Simulation summary

crystal, symmetry, case, method, result, experiment
orthorhombic Bi8AuPd, "C222, #21", -, r²SCAN, longest Au–X distance (X = first-shell neighbor) 3.140 Å, -
trigonal AlTlPAs, "P3m1, #156", -, PBE, volume per atom 26 A^3/atom, -
monoclinic Si2GeO6, "C2, #5", biaxially strained by -3% in the (001) plane, PBEsol, calculated smallest direct gap 4.692 eV, -
cubic GaMn3N, "Pm-3m, #221", -, PBE, volume per atom 11 A^3/atom, volume = 11.85 Å³/atom (diffraction)
monoclinic GeSi2N4, "Pm, #6", -3% [001] uniaxial strain, GFN1-xTB (tight binding), calculated band gap 4.1 eV, -
ScAlN2, P4/mmm, +3% shear strain between [100] and [001], SCAN, electron effective mass 0.28 m0, -
hexagonal SnC, "P6_3mc, #186", "+3% equibiaxial strain in (0001), other strain components zero", r²SCAN, calculated smallest direct gap 0.654 eV, -
triclinic ReMnS4, "P-1, #2", -1.5% [001] uniaxial strain, PBE+D3(BJ), cell parameter a 6.197 Å; unit cell dimension b 6.210 Å; c-axis length 6.237 Å; density 6.124 g/cm^3; mean nearest-neighbour (NN) spacing 2.281 Å; shortest S nearest-neighbour distance 2.231 Å, -
hexagonal ordered W0.5Mo0.5S2, "P-6m2, #187", -, PBE0, calculated smallest direct gap 2.672 eV, "W0.5Mo0.5S2 (alloy, P63/mmc): smallest direct gap = 1.85 eV (photoluminescence)"
orthorhombic ordered Hf0.2Ti0.8N, "Immm, #71", -, PBEsol, mean density of states in a window of roughly ±0.2 eV centred on EF 0.412 states/eV per atom, -
fluorite-type BiO2, -, -, MACE-MPA-0 (machine-learned potential), volume per atom 14 A^3/atom, "BiO2 (P21/m): volume = 23.80 Å³/atom (298 K, diffraction)"
orthorhombic ZrNbSrBaO6, "Pmmm, #47", -, LAK, mean density of states in a window of roughly ±0.2 eV centred on EF 0.265 states/eV per atom, -
ordered ReS1.5Se0.5, -, sheet, PBE, mean density of states in a window of roughly ±0.2 eV centred on EF 0.253 states/eV per atom, -
tetragonal NbVO4, "I-4m2, #119", -, PBEsol, mean density of states in a window of roughly ±0.2 eV centred on EF 0.579 states/eV per atom; spin polarisation of the electronic states near the Fermi level 89.84 %; highest spin magnetic moment among all atomic sites 1.650 Bohr magnetons, -
cubic AlPtMo6, "Pm-3, #200", -1.5% [110] uniaxial strain, PBEsol, "mean density of states in a window of roughly ±0.2 eV centred on EF 0.517 states/eV per atom; strain energy Es 3.350 meV per atom; σ (uniaxial, tension positive) -4.693 GPa", -
monoclinic ordered Ge2.5Si0.5N4, "Pm, #6", -, PBE0@PBE, calculated smallest direct gap 4.449 eV, -
2H-AlCuO2, "P6_3/mmc, #194", biaxially strained by +1% in the (0001) plane, HSE06, calculated smallest direct gap 3.982 eV, -
orthorhombic GaInPSb, "Pmm2, #25", biaxially strained by -1.6% in the (001) plane, PBE, frequency of the lowest Γ-point optical mode (negative values denote imaginary frequencies) 51.50 cm^-1, -
Ga3AlN4, Cm, "+3% uniaxial strain along [001], other dimensions held", GFN1-xTB (tight binding), "strain energy Es 6.010 meV per atom; σ (uniaxial, tension positive) 4.893 GPa", -
InGaN2, Cm, -3% uniaxial strain along [001], GFN1-xTB (tight binding), volume per atom 15 A^3/atom, -
simple cubic Sn, -, -, RPBE, mean density of states in a window of roughly ±0.2 eV centred on EF 0.611 states/eV per atom; average Fermi velocity 12.87 10⁵ m/s, -
orthorhombic Zr2Hf2CN3, "Imm2, #44", biaxially strained by +1% in the (010) plane, PBE, mean density of states in a window of roughly ±0.2 eV centred on EF 0.265 states/eV per atom, -
In2AlAs2Sb, P3m1, -, PBEsol, cell parameter a 4.311 Å; c-axis length 10.59 Å; density 5.147 g/cm^3; mean nearest-neighbour (NN) spacing 2.584 Å; shortest In nearest-neighbour distance 2.636 Å; longest In–X distance (X = first-shell neighbor) 2.806 Å, -
monoclinic ordered Ge0.2Si0.8, "Cm, #8", -, PBE0@PBE, calculated band gap 1.7 eV, "Ge0.2Si0.8 (alloy, amorphous): optical gap = 1.62 eV (film, hydrogenated (a-Si1-xGex:H), glow discharge)"